Simulation summary

formula  symmetry  case  functional  remark  result  experiment
Al4P3Sb  Amm2  -  SevenNet-l3i5 (machine-learned potential)  -  VRH shear modulus G 33.67 GPa; Young's modulus (Voigt–Reuss–Hill average) 86.37 GPa; Poisson's ratio (Voigt–Reuss–Hill average) 0.283; estimated Vickers hardness (empirical correlation) 5.084 GPa; polycrystalline longitudinal sound velocity 6.160 km s⁻¹; transverse acoustic velocity v_T in polycrystalline form 3.390 km s⁻¹  -
Ba2CrGaO5  Imma  -  PBE+U  -  net magnetization 0.00 μB/atom  -
Mg₄SSeTe₂  P3m1  -  PET-OMat-S (machine-learned potential)  without LO-TO splitting  highest Γ-point phonon frequency 350 cm-1  -
SrFeNO₂  P4/mmm  (001) in-plane biaxial strain of +2%, no out-of-plane cell relaxation  PBE  -  DOS near E_F (about ±0.2 eV) 0.472 states/eV per atom; electron spin polarization in an energy window around E_F -12.09 %; maximum site-projected spin moment 2.104 μ_B; ΔE vs. the undeformed cell 8.273 meV/atom; mean in-plane stress σ_∥ (positive = tensile) 5.638 GPa  -
cubic SrCl₂  -  -  r²SCAN  -  mean atomic volume 28.5 Å^3/atom  volume 28.30 Å³/atom (diffraction)
Al₄SbAs₂P  P4̄2m  -  PET-OMat-S (machine-learned potential)  -  formation enthalpy -0.40 eV per atom  -
Sr2MgWO6  I4/m  -2.4% biaxial strain in the (001) plane  PBE  without LO-TO splitting  highest Γ-point phonon frequency 834 cm-1  unstrained Sr2MgWO6 (I4/m): highest zone-centre phonon 857 cm⁻¹ (powder, Raman)
MnSnBi  Fmmm  under biaxial strain of -1.5% in the (010) plane  r²SCAN  -  net magnetization 1.12 μB/atom  -
Sn₃Ge₅C₂  Imm2  under biaxial strain of -1.5% in the (001) plane  PBE  doubtful: the k-mesh, or the interpolation on it, may be too coarse  DOS near E_F (about ±0.2 eV) 0.167 states/eV per atom  -
InAl₄BN₆  P3m1  -  HSE06@PBE  -  calculated energy band gap 2.62 eV  -
spinel Lu₂CdS₄  -  -  PBEsol  -  lattice parameter a 10.95 angstrom; D_calc 5.970 g/cc; mean nearest-neighbour (NN) spacing 2.563 angstrom  a = 11.045 Å (spinel), density 5.91 g/cm³ (spinel, calculated from lattice parameters)
Cu₂NiSn  Cmcm  under biaxial strain of -0.5% in the (001) plane  LDA  -  DOS near E_F (about ±0.2 eV) 0.414 states/eV per atom; ΔE vs. the undeformed cell 0.535 meV/atom; mean in-plane stress σ_∥ (positive = tensile) -1.163 GPa  -
TaAs  I4₁md  -  PET-MAD-S 1.6+D3(BJ) (machine-learned potential)  -  mean atomic volume 17.0 Å^3/atom  -
HgZnS₂  P3m1  -  Stillinger-Weber (force field)  -  mean atomic volume 22.3 Å^3/atom  -
ZrSi  Cmmm  -  PBEsol  -  lowest Γ-point phonon frequency excluding acoustic modes (imaginary reported as negative) 111.8 cm-1  -
Ga₂Al₃Sb₅  Imm2  under biaxial strain of -2.25% in the (100) plane  r²SCAN  -  hole eff. mass (directional harmonic avg.) 0.170 m₀; ΔE vs. the undeformed cell 11.32 meV/atom; mean in-plane stress σ_∥ (positive = tensile) -2.764 GPa  -
chalcopyrite BeSnAs₂  -  uniaxial strain ε = +0.5% along [110]  PBE0@PBE  -  calculated energy band gap 1.79 eV  -
ZrTiO₄  Cmmm  -  GW (G₀W₀@PBE)  -  calculated energy band gap 3.52 eV  ZrTiO4 (alloy, Pbcn): band gap 3.65 eV (diffuse reflectance at room temperature)
AgInSn  I4mm  -  PBE+D3(BJ)  -  D_calc 8.378 g/cc; mean nearest-neighbour (NN) spacing 3.019 angstrom; lattice parameter a 3.268 angstrom; unit-cell parameter c 12.67 angstrom; ⟨d_NN⟩ (Ag site, 12-fold coordination) 3.106 angstrom  -
Cu₂H₂OS  Pm  (001) in-plane biaxial strain of +1.6%, no out-of-plane cell relaxation  MACE-MPA-0 (machine-learned potential)  without LO-TO splitting  highest Γ-point phonon frequency 3494 cm-1  -
BaZrS₃  P6₃/mmc  lattice parameters set to BaZrSe₃ values  PBEsol  -  mean nearest-neighbour (NN) spacing 2.760 angstrom; ⟨d_NN⟩ (S site, 2-fold coordination) 2.567 angstrom  -
Sr₂FeNiO₅  Fmm2  -  PBE+U  -  mean atomic volume 14.0 Å^3/atom  -
Ge₂Zn₂SeTe₃  P4/mmm  lattice parameters set to Ge₂Sn₂SeTe₃ values  PBE  doubtful  DOS near E_F (about ±0.2 eV) 0.334 states/eV per atom  -
VPt₂Se₄Te₂  P3̄m1  under biaxial strain of +2% in the (0001) plane  PBE+D3(BJ)  -  out-of-plane strain normal to (0001) -2.435 %  -